AM05 predicts that tetragonal SrNiRuGe2 (I-4m2, #119) has a volume per atom of 18.0 Å³ per atom.
PET-OMAD-S (machine-learned potential) predicts that hexagonal RbSrCO3F (P-6m2, #187) (under biaxial strain of +1% in the (10-10) plane) has a volume per atom of 16.6 Å³ per atom. In the lab, unstrained RbSrCO3F (P-6m2) shows a volume of 16.65 Å³/atom (293 K, diffraction).
DFT (r2SCAN) gives orthorhombic Cu2CdSiS4 (Pmn21, #31) (-0.75% strain applied along the [010] axis) a volume per atom of 19.1 Å³ per atom. In the lab, unstrained Cu2CdSiS4 (Pmn21) shows a volume of 19.24 Å³/atom (diffraction).
DFT (PBEsol) predicts that tetragonal Ga7NSb6 (I-4m2, #119) has a volume per atom of 25.4 Å³ per atom.
DFT (r2SCAN) gives tetragonal scandium orthotantalate (ScTaO4) (I41/a, #88) a volume per atom of 10.9 Å³ per atom.
PET-OMAD-S (machine-learned potential) gives hexagonal HfNiP (P-6m2, #187) a volume per atom of 14.1 Å³ per atom.
r2SCAN-L predicts that tetragonal Hf3C2N (I4/mmm, #139) has a volume per atom of 12.2 Å³ per atom.
DFT (PBEsol) gives monoclinic RbTlCuAuI4 (C2, #5) (+1% strain applied along the [100] axis) a volume per atom of 37.3 Å³ per atom.